Crystal	Symmetry	System	Theory	Remark	Calculated bandgap energy [eV]	measured
InScAl$_2$S$_6$	Cm	-	DFT (PBEsol)	-	1.41	-
Ta$_3$TiVC$_5$	I4mm	+2.25% strain along [001], no Poisson relaxation	DFT (PBE)	-	0.00	-
HgZnSe$_2$	P3m1	(0001) biaxial strain, ε = +0.5%	r2SCAN meta-GGA	doubtful: the gap is so narrow that the bands may be crossed or inverted	0.10	-
HfVSi4	Amm2	at 20 GPa	DFT (PBEsol)	-	0.00	-
AlB5N6	P-62m	-	HSE06@PBE	-	5.21	-
Sr$_2$HfSnO$_6$	Fm-3m	at p = 3 GPa	HSE06@PBE	-	6.00	-
Hf$_2$ZrTiO$_8$	C222	uniaxial [001] strain of +0.8%	DFT (PBEsol)	-	3.03	-
PtAl$_5$	P4/mmm	at the lattice parameters of NiAl$_5$	r2SCAN meta-GGA	-	0.00	-
PbGe$_4$Se$_3$Te$_2$	R3m	-	HSEsol	-	0.70	-
δ-MoN	P6$_3$mc	(0001) biaxial strain, ε = +0.8%	DFT (PBEsol)	-	0.00	unstrained MoN (hexagonal, ordered, P63mc): band gap 0 eV (a metal, no gap)
ZnTe	P6$_3$/mmc	-	DFT (PBEsol)	-	0.00	ZnTe (F-43m): band gap 2.26 eV (bulk)
InGa2PAs2	Imm2	-	HSE06@PBE	-	1.23	-
Hg4SnGeSe8	C2	+3.6% uniaxial strain along [010], other dimensions held	PBE+rVV10L	-	0.30	-
Be$_3$MgS$_2$Se$_2$	R3m	-	DFT (PBEsol)	-	1.66	-
Ta$_2$VN$_3$	P-6	-	revPBE	-	0.00	-
2H-SiC	P6$_3$mc	-	HSE06@PBE	-	3.22	band gap 3.2 eV (2H)
ZrSi$_3$O$_8$	P-4m2	at p = 12 GPa	rSCAN	-	3.95	-
Sc$_2$AlGaO$_6$	Cm	(010) biaxial strain, ε = -1.2%	DFT (PBE)	-	2.85	-
MoReS3Te	P3m1	at 2 GPa	SCAN	-	0.00	-
MnFe$_2$	C2/m	uniaxial [100] strain of -2.25%	revPBE	doubtful	0.00	-
KTlI$_2$	P-3m1	-	GW (G0W0 from LDA)	-	4.38	-
SnGe$_2$Se$_3$	P-3m1	(0001) biaxial strain, ε = +3%	HSE06 hybrid DFT	-	0.00	-
Pb$_3$F$_5$I	Cmc2$_1$	-	HSE06 hybrid DFT	-	4.08	-
TiSn3S4Te4	C2/m	+5.4% shear strain between [100] and [010]	optB88-vdW	-	0.00	-
Sc2GeSiO7	Cm	-	HSEsol	-	6.40	-
W3Ge2Si4	Cm	at 8 GPa	DFT-LDA	-	0.00	-
cristobalite-type BPO$_4$	I-4	(001) biaxial strain, ε = +0.8%	HSE06@PBE	-	9.38	-
GeSi$_5$	Pm	shear strain of +1.2% between the [010] and [001] directions	HSE06@PBE	-	0.98	-
CaCl$_2$	Fm-3m	shear strain of +3.38% between the [110] and [001] directions	GW (G0W0 from PBE)	-	7.59	unstrained CaCl2 (Pnnm): band gap 10.5 eV (single crystal, XPS and quantum yield)
rock salt NaBr	Fm-3m	-	GW (G0W0 from LDA)	-	6.55	band gap 7.1 eV
In2PAs	P3m1	-	HSE06 hybrid DFT	-	0.65	-
In$_3$GaS$_4$	Cm	-	PBE+D3	-	0.90	-